First-principles data

HSE06 hybrid DFT gives Li₂Hf₂RhPtAlSn [R3m] a calculated bandgap of 1.74 eV.

DD-r2SCANH with spin-orbit coupling gives GeS₂ (germanium disulphide) [Cc] a calculated bandgap of 3.19 eV. When GeS2 (phase not stated) is measured, the band gap is 3.4 eV.

r2SCAN meta-GGA gives InCrF6 [R-3] a calculated bandgap of 3.05 eV.

r2SCAN meta-GGA gives paramelaconite (Cu₄O₃) a calculated bandgap of 0.61 eV. As measured, Cu4O3 (I41/amd) has an optical gap of 1.37 eV (the onset of strong absorption, above a weaker tail, at room temperature, by optical absorption, on a film).

HSE06 hybrid DFT gives RbKLiAlF6 [Pnma] a calculated bandgap of 9.98 eV.

HSE06 hybrid DFT predicts that NaVWI₆ [P4₂/m] has a calculated bandgap of 2.43 eV.

r2SCAN meta-GGA predicts that Ca₄P₂O [I4/mmm] has a calculated bandgap of 1.62 eV.

r2SCAN meta-GGA predicts that Mo4B [P-4m2] has a calculated bandgap of 0.00 eV.